Simulation summary

According to r²SCAN, SrZnC<sub>2</sub>O<sub>6</sub> in #122 has a formation energy from the elements of -1.90 eV atom⁻¹.

At the r²SCAN level, lithium fluoride in #194 shows a formation energy from the elements of -3.15 eV atom⁻¹. In the lab, LiF (Fm-3m) shows a formation enthalpy of -617 kJ/mol, or -3.2 eV/atom (298 K).

According to r²SCAN+U, KCoO2 in I-42d has a formation energy from the elements of -1.42 eV atom⁻¹.

At the r²SCAN level, LaMnSiF in R-3m shows a formation energy from the elements of -1.75 eV atom⁻¹.

According to r²SCAN, Ca<sub>9</sub>Sb<sub>2</sub>As<sub>4</sub>O<sub>2</sub> in #87 has a formation energy from the elements of -1.72 eV atom⁻¹.

According to r²SCAN+rVV10, cubic perovskite strontium manganite has a formation energy from the elements of -2.67 eV atom⁻¹.

At the r²SCAN level, Th<sub>2</sub>CBr in #194 shows a formation energy from the elements of -0.95 eV atom⁻¹.

At the r²SCAN level, Ni<sub>3</sub>Mn<sub>2</sub>Ge in #129 shows a formation energy from the elements of -0.28 eV atom⁻¹.

According to r²SCAN, SnZnNiMn<sub>6</sub> in #156 has a formation energy from the elements of -0.08 eV atom⁻¹.

At the r²SCAN level, BaSrB2O5 in P4/nbm shows a formation energy from the elements of -2.96 eV atom⁻¹.

At the r²SCAN level, BaFe2As2 in I4/mmm shows a formation energy from the elements of -0.68 eV atom⁻¹.

According to r²SCAN+U, potassium manganese chloride in #221 has a formation energy from the elements of -1.89 eV atom⁻¹. When KMnCl3 (phase not stated) is measured, the formation enthalpy is -223.4 kcal/mol, or -1.938 eV/atom (298 K, solution calorimetry).

According to r²SCAN, Sr-122 in #139 has a formation energy from the elements of -0.64 eV atom⁻¹.

At the r²SCAN level, AlNiMn in #123 shows a formation energy from the elements of -0.41 eV atom⁻¹.

At the r²SCAN level, AlFeCo<sub>2</sub> in #225 shows a formation energy from the elements of -0.39 eV atom⁻¹. As measured, AlFeCo2 (alloy, Pm-3m) has a formation enthalpy of -90 kJ/mol (298 K, high-temperature direct synthesis calorimetry).

According to r²SCAN, CrLaTeO<sub>6</sub> in #149 has a formation energy from the elements of -2.35 eV atom⁻¹.

At the r²SCAN level, KSrAs in P4/nmm shows a formation energy from the elements of -0.96 eV atom⁻¹.

According to r²SCAN+rVV10, Ba<sub>8</sub>Sb<sub>4</sub>H<sub>2</sub>O in #139 has a formation energy from the elements of -1.44 eV atom⁻¹.

According to r²SCAN, ThLi<sub>2</sub>O<sub>3</sub> in #71 has a formation energy from the elements of -2.85 eV atom⁻¹.

According to r²SCAN, Cr<sub>9</sub>Nd<sub>2</sub>O<sub>10</sub> in #111 has a formation energy from the elements of -2.05 eV atom⁻¹.

According to r²SCAN, half-Heusler NiMnAs has a formation energy from the elements of -0.41 eV atom⁻¹.

According to r²SCAN, Mn<sub>3</sub>SiH in #99 has a formation energy from the elements of -0.21 eV atom⁻¹.

At the r²SCAN level, lithium hafnate in #12 shows a formation energy from the elements of -2.97 eV atom⁻¹. Experiment gives Li2HfO3 (monoclinic, C2/c) a formation enthalpy of -1774 kJ/mol (298 K).

At the r²SCAN level, AlCo<sub>3</sub> in #225 shows a formation energy from the elements of -0.23 eV atom⁻¹.

According to PBE, CaMn2Si2 in I4/mmm has a formation energy from the elements of -0.40 eV atom⁻¹.

According to r²SCAN, ZnNiMn in #99 has a formation energy from the elements of -0.21 eV atom⁻¹.

According to r²SCAN+U, 2H-CuFeO2 in P63/mmc has a formation energy from the elements of -1.26 eV atom⁻¹. Experiment gives CuFeO2 (R-3m) a formation enthalpy of -127.3 kcal/mol (single crystal, 298 K).

At the r²SCAN level, K6MoO3(SO4)F4 in P3m1 shows a formation energy from the elements of -2.44 eV atom⁻¹.

At the r²SCAN+U level, Mo<sub>2</sub>MnCl<sub>6</sub> in #131 shows a formation energy from the elements of -1.08 eV atom⁻¹.